Calculated properties

Experiment gives HfO2 (P21/c) a volume of 11.53 Å³/atom (diffraction). Within PBE, monoclinic HfO2 (P21/c) is found to have a volume of 12 Å³ per atom. When GaP (cubic, F-43m) is measured, the formation enthalpy is -102.5 kJ/mol (298 K). Within WC, wurtzite gallium phosphide (P6_3mc) is found to have a formation energy of -0.4 eV per atom.